We ran rSCAN on Y$_{2}$MgAl (P4/mmm) and found that its volume is 25.3 Å³ per atom.
When BaPbWO6 (P312) (at 2 GPa) is calculated with PET-OMat-S (machine-learned potential), the volume is 16.8 Å³ per atom.
When TaWAu$_{8}$ (Cmmm) is calculated with HISS, the volume is 17.1 Å³ per atom.
When RbO$_{2}$Cl (Cmcm) (-0.5% (001) biaxial strain) is calculated with r²SCAN+D4, the volume is 19.5 Å³ per atom.
We ran HISS on SrCa2F6 (P-31m) (-0.8% biaxial strain in the (0001) plane) and found that its volume is 16.9 Å³ per atom.
We ran r²SCAN+D3(BJ)-ATM on Hf$_{3}$ON (R3m) and found that its volume is 13.8 Å³ per atom.
When Al2BAs3 (I-4m2) is calculated with r²SCAN, the volume is 19.7 Å³ per atom.
We ran optB86b-vdW on Pd$_{2}$AuZn$_{3}$ (P4/mmm) (+1.5% (001) biaxial strain) and found that its volume is 14.7 Å³ per atom.
We ran SevenNet-l3i5+D3(BJ) (machine-learned potential) on SnSTe (I2$_{1}$2$_{1}$2$_{1}$) (-3% [100] uniaxial strain) (remark: doubtful: it relaxed to a cell whose proportions differ from the given one's by over 8%) and found that its volume is 32.6 Å³ per atom.
We ran PET-OMAD-S (machine-learned potential) on ordered In$_{0.5}$Ga$_{0.5}$As$_{0.25}$Sb$_{0.75}$ (Pmm2) and found that its volume is 29.9 Å³ per atom.
When BiSb$_{3}$Se$_{2}$Te$_{4}$ (Pm) is calculated with HSE06+D3(BJ), the volume is 29.2 Å³ per atom.
We ran HISS on TaCoGe (P4/nmm) (+0.75% [001] uniaxial strain) and found that its volume is 13.7 Å³ per atom.
We ran DFT-LDA on RbY2InS4 (P-6m2) and found that its volume is 24.5 Å³ per atom.
When Pb3MgS4 (R-3m) is calculated with HSE, the volume is 24.3 Å³ per atom.
We ran BLYP on NaCl-type indium(II) telluride and found that its volume is 34.3 Å³ per atom. In the lab, it shows a volume of 29.22 Å³/atom (diffraction).
We ran GGA-PBEsol on PbCdSnS$_{3}$ (P3m1) (-0.75% (0001) biaxial strain) and found that its volume is 22.8 Å³ per atom.
When α-gallium mononitride (+2% (10-10) biaxial strain) is calculated with TM, the volume is 11.7 Å³ per atom. In experiments on unstrained GaN (P63mc), the volume is 11.52 Å³/atom (diffraction).
When Ta$_{2}$Se$_{3}$ (P2$_{1}$/m) (+2.4% (100) biaxial strain) is calculated with MACE-MPA-0 (machine-learned potential), the volume is 21.2 Å³ per atom.
We ran MS-B86bl on ZrCuSi2 (P4/nmm) and found that its volume is 15.4 Å³ per atom.
We ran r²SCAN on RbSrCO$_{3}$F (P-6m2) (-1% (10-10) biaxial strain) and found that its volume is 16.4 Å³ per atom. Measurements on unstrained RbSrCO3F (P-6m2) find a volume of 16.65 Å³/atom (293 K, diffraction).
We ran PET-MAD-S 1.6 (machine-learned potential) on TaWMo$_{2}$P$_{4}$ (Pmm2) and found that its volume is 14.8 Å³ per atom.
When Nb3Co2Cu (P-3m1) (-2% uniaxial strain along [11-20]) is calculated with MACE-MPA-0 (machine-learned potential), the volume is 14.5 Å³ per atom.
We ran r²SCAN on HfSnGe$_{2}$O$_{8}$ (P2/m) and found that its volume is 10.8 Å³ per atom.
When Ba$_{4}$Cl$_{3}$FAt$_{4}$ (I-42m) is calculated with r²SCAN+D3(BJ), the volume is 35.3 Å³ per atom.